Computed values

rock-salt TiN (space group Fm-3m) / SCAN / longitudinal sound speed c_l 10.3 km/s / speed of sound (shear) 6.12 km/s / Debye temp. 952 K; vs experiment: longitudinal speed of sound 9.4 km/s (Brillouin scattering), transverse speed of sound 5.72 km/s (Brillouin scattering), Debye temperature 636 K (B1, calorimetric, computed per mole of metal atoms, not per mole of all atoms, low-temperature specific heat)
CdMoTeO₆ (space group P4̄2₁m) / MS2 / a-axis length 5.271 Å / length of lattice vector c 9.125 Å; vs experiment: a = 5.284 Å (tetragonal)
InAs / r²SCAN0 / calculated bandgap 1.26 eV; vs experiment: band gap 0.36 eV (cubic, 300 K)
hexagonal Laves phase HfAl₂ / AM05 / volume 16.9 Å3/atom
ZrMo₂ Laves phase / vdW-DF-cx / single-crystal elastic constant C33 271 GPa / single-crystal elastic constant C44 66.1 GPa / single-crystal elastic constant C66 66.1 GPa
half-Heusler ZrCoSb / rVV10 / longitudinal sound speed c_l 5.42 km/s / speed of sound (shear) 3.09 km/s / Debye temp. 379 K; vs experiment: longitudinal speed of sound 5.623 km/s, transverse speed of sound 3.144 km/s (half-Heusler, ceramic), Debye temperature 399 K (from elastic constants, from measured speeds of sound)
Cu2O(SO4) (space group C2/m) / revTPSS / local spin moment on Cu 0.58 Bohr magnetons; vs experiment: ordered moment 0.86 μB (monoclinic dolerophanite, for Cu, 1.5 K, neutron powder diffraction)
KLuW₂O₈ (space group C2/c) / DFT (LDA) / volume 12.3 Å3/atom; vs experiment: volume 12.78 Å³/atom (293 K, diffraction)
fluorite CaF₂ / revPBE / a-axis length 5.587 Å; vs experiment: a = 5.463 Å
Cr₂SiO₄ (space group Fddd) / HSEsol / local spin moment on Cr 2.97 Bohr magnetons
B₆P (space group R3̄m) / PBE0 / calculated bandgap 3.96 eV; vs experiment: band gap 3.3 eV (300 K, indirect)
α-GeSe (space group Pnma), on the r2SCAN+rVV10 structure / G₀W₀@PBE / calculated bandgap 1.41 eV; vs experiment: band gap 1.2 eV (optical)